First-principles data

* tetragonal O5 Sb1 Ta1 [I4mm, tetragonal]: B3LYP calculated direct band gap 4.034 eV
* cubic perovskite CsPbBr₃, at 2 gigapascals: GW (G0W0@PBE) calculated direct band gap 2.251 eV
* Cr1 Te2, freestanding sheet: PBE (remark: not the ground state) workfunction 5.08 eV
* monoclinic O5 Ta1 V1 [P2₁/m, monoclinic], biaxial ε∥ = +2.4%, (001) plane: PBE+D3(BJ) (remark: doubtful) orientationally averaged effective hole mass (harmonic average) 2.167 m_0
* δ′-NbN: PBEsol average volume per atom 10.4 A^3/atom; vs experiment: volume 10.55 Å³/atom (diffraction)
* CuPt-ordered InGaP₂, biaxial ε∥ = -1.2%, (101̄0) plane: GFN1-xTB (tight binding) lowest zone-center optical phonon frequency (negative if imaginary) 50.23 cm⁻¹
* Cr2WMoN4 [Pmm2], -0.75% biaxial strain in the (001) plane: PBEsol average DOS within approximately ±0.2 eV of the Fermi level 0.645 states/eV per atom, spin polarisation of the electronic states near the Fermi level 11.79 %, largest atomic spin magnetic moment 0.804 μ_B, E_strain 2.696 meV per atom, ⟨σ∥⟩ (tension positive) -6.187 GPa
* TaWS4, sheet: PBEsol workfunction 5.87 eV
* zinc blende ZnS, biaxial ε∥ = +2%, (001) plane: GLLB-SC calculated direct band gap 3.519 eV; vs experiment: unstrained ZnS (cubic, F-43m): band gap 3.68 eV (298 K)
* rhombohedral Ag1 Cu3 O1 S1 [R3m, rhombohedral]: PBE+U+D3 bulk elastic modulus 61 GPa
* K2SnTe3 [Cmce], -2.25% biaxial strain in the (010) plane: PBE longest Sn bond length in the first coordination shell 2.860 Å, strain along the (010) plane normal 1.374 %
* rhombohedral Al2 Ga1 O6 Sc1 [R3, rhombohedral]: PBE average volume per atom 9.9 A^3/atom
* MnFeCo2 [P2/m]: r2SCAN (remark: doubtful: it includes the strain energy of another functional's geometry) E_f -0.07 eV/atom
* hexagonal C2 Si1 W1 [P6₃mc, hexagonal]: PBEsol (remark: without LO-TO splitting) maximum zone-center phonon frequency (no LO-TO splitting) 781 cm⁻¹
* cubic C7 Si1 [P4̄3m, cubic]: GFN1-xTB (tight binding) bulk elastic modulus 393 GPa
* Ta4WN5 [P-6m2]: PBEsol average volume per atom 10.5 A^3/atom
* orthorhombic perovskite BaTiO₃, +1% uniaxial deformation along [010]: SevenNet-0 (machine-learned potential) average volume per atom 13.7 A^3/atom; vs experiment: unstrained BaTiO3 (Amm2): volume 12.87 Å³/atom (diffraction)
* tetragonal Nb1 Ru2 Ti1 [P4/mmm, tetragonal], -1.5% uniaxial deformation along [110]: PBEsol lowest zone-center optical phonon frequency (negative if imaginary) 139.1 cm⁻¹
* rhombohedral Ga1 P2 Tl1 [R3m, rhombohedral]: PBEsol E_f -0.04 eV/atom
* BaSr2Ge3O9 [P4/mmm], on the lattice of BaSr2Sn3O9: r2SCAN average DOS within approximately ±0.4 eV of the Fermi level 0.302 states/eV per atom
* tetragonal Ge1 Mg1 Se1 Te1 [P4/mmm, tetragonal]: PET-OMAD-S (machine-learned potential) average volume per atom 23.3 A^3/atom
* Sb1 Sn1 Te4 Y1, freestanding sheet: PBEsol (remark: doubtful) electron affinity χ 5.21 eV
* rhombohedral Ba1 H6 Hf1 [R3̄m, rhombohedral]: PET-OMAD-S (machine-learned potential) average volume per atom 8.8 A^3/atom
* orthorhombic Bi1 Cl2 Cu1 Se1 [Cmcm, orthorhombic]: MS2 (remark: doubtful) orientationally averaged effective hole mass (harmonic average) 1.147 m_0
* CsCl-type RbCl, (110) in-plane biaxial strain of +1%, no out-of-plane cell relaxation: GW (G0W0@LDA) calculated direct band gap 7.741 eV; vs experiment: unstrained RbCl (Fm-3m): band gap 8.5 eV
* monoclinic C5 Ge2 Si5 [Cm, monoclinic], under +3.38% shear between [010] and [100]: r2SCAN+D3(BJ) ⟨dNN⟩ 1.827 Å, shortest bond length from Ge to its first coordination sphere 1.896 Å, longest Ge bond length in the first coordination shell 2.967 Å
* hexagonal As2 P1 Y1 Zn3 [P6̄m2, hexagonal]: PBE0@PBE calculated bandgap 2.00 eV
* tetragonal Al4 As2 N1 P1 [I4̄, tetragonal]: PBE+D4 average volume per atom 18.2 A^3/atom
* monoclinic Al3 Ga3 In2 N8 [Pm, monoclinic], biaxial ε∥ = +0.5%, (100) plane: PBEsol electron effective mass m* 0.18 m_0
* trigonal O2 Sn1 [P3₁21, trigonal], (101̄0) in-plane biaxial strain of +1%, no out-of-plane cell relaxation: PBE electron effective mass m* 0.38 m_0; vs experiment: unstrained O2 Sn1 (P42/mnm): electron mass 0.3 m_e (density-of-states)
* cubic In1 Te1 [Fm3̄m, cubic], at 3 gigapascals: PBE cell length a 6.154 Å, D_calc 6.910 g/cm3, ⟨dNN⟩ 3.077 Å, shortest bond length from In to its first coordination sphere 3.077 Å, longest In bond length in the first coordination shell 3.077 Å, (V − V0)/V0 -6.229 %; vs experiment: In1 Te1 (Fm-3m) at ambient pressure: a = 6.177 Å (298 K); In1 Te1 (I4/mcm) at ambient pressure: density 6.29 g/cm³ (298 K)
* RbAu3S2 [C2/m]: MACE-MPA-0 (machine-learned potential) lowest zone-center optical phonon frequency (negative if imaginary) 15.91 cm⁻¹